When a neutral vacancy on the oxygen sublattice (V_{O}) (site 1 of 8) in ordered Hf0.25Ti0.75O2 in Cm, No. 8 (relative to the pure elements, supercell of 36 atoms) is calculated with SevenNet-0 (machine-learned potential), the energy of formation is 4.35 eV.

We ran optB88-vdW on a 2D form of TaS2 (tantalum(IV) sulfide) in R-3m, No. 166 (number of layers: 1) and found that its total density of states (TDOS) at EF is 0.494 states/eV per atom.

When Ti2NbN3 in I4/mmm, No. 139 is calculated with vdW-DF-cx, the density of states within about 0.4 eV of the Fermi energy is 0.436 states/eV per atom.

We ran GGA-PBEsol on the (11-20) surface plane of WP (tungsten phosphide) in P-6m2, No. 187 (d_slab = 6.4 Å) and found that its γ_surf is 2.59 J m⁻².

When a neutral Cu vacancy (site 1 of 2) in Cu3PS4 in Pmn21 (32-atom cell, from the pure elements) is calculated with TPSS (remark: doubtful: it includes the strain energy of another functional's geometry), the energy of formation is 0.20 eV.

When a 2D form of BiSbTe3 in R3m, No. 160 (number of layers: 1) is calculated with r2SCAN+rVV10, the harmonic average of the effective mass of holes over crystal directions is 0.385 mₑ.

When the (11-20) surface plane of ZnGeN2 (zinc germanium nitride) in R3m, No. 160 (d_slab = 6.4 Å) is calculated with r2SCANh, the calculated E_gap is 1.56 eV. As measured, bulk ZnGeN2 (Pna21) has a band gap of 3.2 eV (powder, diffuse reflectance at room temperature).

We ran LDA on a sheet of SnGeBi4Te8 in C2/m (2 layers) and found that its ionization energy is 4.96 eV.

We ran GGA-PBEsol on a 2D form of C (carbon) in Fmmm, No. 69 (2L) and found that its vacuum work function is 4.36 eV. Experiment gives C (graphene) a work function of 4.5 eV (monolayer, undoped).

We ran LDA on carbon-site boron (B_{C}) (site 1 of 2) in Zr5Al2C3 in R-3m, No. 166 (site fraction 1/9) (remark: doubtful: it includes the strain energy of another functional's geometry) and found that its ΔE_sub is 1.29 eV.

When a neutral O interstitial in wurtzite ZnO in P63mc (36-atom cell, Zn-rich) is calculated with PET-OMat-S+D3(BJ) (machine-learned potential), the energy of formation is 4.74 eV.

We ran PW91 on FeCo4Ni in P3m1 (under +1% of biaxial strain in the (0001) plane) and found that its density of states within about 0.4 eV of the Fermi energy is 0.972 states/eV per atom, its spin polarisation in the vicinity of the Fermi level is -54.11 % and its maximum spin magnetic moment on a single atom is 2.454 μ_B.

When LiScSe2 in R3m, No. 160 is calculated with GGA-PBEsol, the unit-cell parameter a is 4.244 Å, the c-axis lattice parameter is 19.85 Å, the density is 3.375 g/cm^3, the average nearest-neighbor distance is 2.494 Å and the average distance d_avg from Se to the 4 nearest atoms is 2.566 Å.

When a 2D form of TlGaSeTe in P3m1, No. 156 (2L) is calculated with PBE+D3(BJ), the average nearest-neighbor distance is 2.670 Å, the thickness excluding van der Waals radii is 13.74 Å and the mean layer spacing is 8.447 Å.

We ran GGA-PBE on a film, in (001) orientation, of Sc2AlN3 (around 13 angstroms thick, outermost scandium swapped out for indium) and found that its average nearest-neighbor distance is 2.123 Å, its thickness excluding van der Waals radii is 11.01 Å and its nearest-neighbour separation between a substitutional atom and the host film is 2.214 Å.

When ordered CdSe0.25S0.75 in P-43m, No. 215 is calculated with LDA, the bulk modulus B is 62 GPa.

We ran GGA-PBE on the (11-20) surface plane of IrPd in R-3m, No. 166 (d_slab = 6.8 Å) and found that its vacuum work function is 4.70 eV.

When tellurium-site iodine (I_{Te}) (site 2 of 3) in ordered Cd0.4Zn0.6Te in I-4m2, No. 119 (x_I = 20%) is calculated with RPBE (remark: doubtful), the total spin magnetic moment of the cell is 0.343 μ_B and the maximum spin magnetic moment on a single atom is 0.079 μ_B.

We ran GGA-PBE on the (100) surface of PdPb2 in I4/mcm (10.5 Å film) and found that its average nearest-neighbor distance is 2.876 Å, its distance between the top and bottom atomic planes of the slab is 9.278 Å and its shortest interatomic distance is 2.831 Å.

We ran BKS (force field) on the (101) surface of stishovite (SiO2) in P42/mnm (4.5 Å film) and found that its γ_surf is 3.37 J m⁻². In experiments on SiO2 (phase not stated), the mean surface energy is 0.287 J/m² (surface free energy in vacuo).

When the (100) surface plane of InGa2PAs2 in Imm2, No. 44 (d_slab = 8.1 Å) is calculated with HSE06@PBE, the calculated Eg (direct) is 1.865 eV.

When a film, in (110) orientation, of GaBi (gallium bismuthide) (around 9 angstroms thick, outermost bismuth swapped out for phosphorus) is calculated with GGA-PBEsol (remark: doubtful), the density of states within about 0.2 eV of the Fermi energy is 0.108 states/eV per atom.

When NbW2CrP2 in P4mm, No. 99 is calculated with r²SCAN, the density of states within about 0.2 eV of the Fermi energy is 0.449 states/eV per atom.

When Hf3TaNb2C6 in P-3m1, No. 164 is calculated with GGA-PBE, the unit-cell parameter a is 3.220 Å and the c-axis lattice parameter is 15.84 Å.